Calculated properties

Q: What does DFT (r2SCAN) give for monoclinic Ti4Au3Zn2 in #12?
A: The largest spin moment within a sphere is 0.72 μB.

Q: What does DFT (r2SCAN) give for Cr6CoRh5 in Immm?
A: The largest spin moment within a sphere is 2.86 μB.

Q: What does DFT (r2SCAN) give for Ti6VRu5 in Immm?
A: The largest spin moment within a sphere is 1.94 μB.

Q: What does DFT (r2SCAN) give for hexagonal URhIn in #189?
A: The largest spin moment within a sphere is 2.27 μB.

Q: What does DFT (r2SCAN) give for Sr2SnRuO6 in Fm-3m?
A: The largest spin moment within a sphere is 1.08 μB.

Task: estimate the r2SCAN+rVV10 result for monoclinic MnFe2Te3 in #11.
Answer: largest spin moment within a sphere 3.95 μB

Q: What does DFT (r2SCAN) give for SrRhCu3 in Cmcm?
A: The largest spin moment within a sphere is 0.43 μB.

Experiment gives UAs2 (P4/nmm) an ordered moment of 1.61 μB (for U).
Task: estimate the DFT (r2SCAN) result for tetragonal UAs2 in #129.
Answer: largest spin moment within a sphere 1.91 μB

Task: estimate the r2SCAN+U result for trigonal Cu2FeIrO4 in #164.
Answer: largest spin moment within a sphere 4.00 μB

Q: What does DFT (r2SCAN) give for Zr2Fe2Rh2GaAl in P-4m2?
A: The largest spin moment within a sphere is 2.50 μB, the mean spin splitting in the top 1 eV of filled states is 0.105 eV, the mean spin splitting in the bottom 1 eV of empty states is 0.11 eV, the largest spin polarisation of a current is 28 % and the best other order less best altermagnet is 54 meV per magnetic atom.

Q: What does DFT (r2SCAN) give for NiPd3Au2 in Cmmm?
A: The largest spin moment within a sphere is 1.10 μB.

Task: estimate the r2SCAN+rVV10 result for orthorhombic PuSBr in #59.
Answer: largest spin moment within a sphere 4.74 μB

Task: estimate the DFT (r2SCAN) result for hexagonal Co2ZrIn in #194.
Answer: largest spin moment within a sphere 1.44 μB and best other order less best altermagnet -114 meV per magnetic atom

Q: What does r2SCAN+U+rVV10 give for triclinic CsLiFe2Cl6 in #1?
A: The largest spin moment within a sphere is 3.48 μB.

Q: What does DFT (r2SCAN) give for tetragonal HfZr4Fe5 in #123?
A: The largest spin moment within a sphere is 1.44 μB.

Task: estimate the DFT (r2SCAN) result for tetragonal CoRu4Ga5 in #123.
Answer: largest spin moment within a sphere 0.88 μB

Task: estimate the DFT (r2SCAN) result for orthorhombic BaCr2S4 in #59.
Answer: largest spin moment within a sphere 2.79 μB, mean spin splitting in the top 1 eV of filled states 0.005 eV, mean spin splitting in the bottom 1 eV of empty states 0.006 eV and best other order less best altermagnet 0.2 meV per magnetic atom

Task: estimate the r2SCAN+U result for rhombohedral Mg2FeNbO6 in #146.
Answer: largest spin moment within a sphere 3.92 μB

Task: estimate the r2SCAN+U result for SrVF4 in C2/c.
Answer: largest spin moment within a sphere 2.24 μB

Q: What does r2SCAN+U give for KMg2FeAlSi3O12 in P1?
A: The largest spin moment within a sphere is 3.22 μB.

Q: What does r2SCAN+U give for orthorhombic Cs2TlCoF6 in #71?
A: The largest spin moment within a sphere is 3.13 μB.

Q: What does DFT (r2SCAN) give for tetragonal LuCoC in #131?
A: The largest spin moment within a sphere is 1.31 μB and the best other order less best altermagnet is -136 meV per magnetic atom.

Q: What does DFT (r2SCAN) give for cubic WFeRuZn in #216?
A: The largest spin moment within a sphere is 2.32 μB.

Task: estimate the DFT (r2SCAN) result for WCrMn2Fe2Al2 in P-4m2.
Answer: largest spin moment within a sphere 3.26 μB

Task: estimate the DFT (r2SCAN) result for tetragonal Zr2TiAuN in #123.
Answer: largest spin moment within a sphere 0.49 μB

Q: What does DFT (r2SCAN) give for ScCoGe in P4/nmm?
A: The largest spin moment within a sphere is 0.98 μB.

Task: estimate the DFT (r2SCAN) result for hexagonal ZrTi5Ga3 in #193.
Answer: largest spin moment within a sphere 0.95 μB, mean spin splitting in the top 1 eV of filled states 0.020 eV, mean spin splitting in the bottom 1 eV of empty states 0.023 eV, largest spin polarisation of a current 0.0 % and best other order less best altermagnet 0.3 meV per magnetic atom

Q: What does DFT (r2SCAN) give for tetragonal CrRh6Ga in #123?
A: The largest spin moment within a sphere is 2.29 μB.

Q: What does r2SCAN+rVV10 give for RbGdHgS3 in Cmcm?
A: The largest spin moment within a sphere is 6.96 μB and the best other order less best altermagnet is -1.3 meV per magnetic atom.

Q: What does r2SCAN+U give for Pb2Cu(PO4)2 in C2/m?
A: The largest spin moment within a sphere is 0.72 μB.

Q: What does DFT (r2SCAN) give for TaVPd4 in Pmmm?
A: The largest spin moment within a sphere is 1.71 μB.

Task: estimate the DFT (r2SCAN) result for trigonal EuGeRuO6 in #149.
Answer: largest spin moment within a sphere 6.05 μB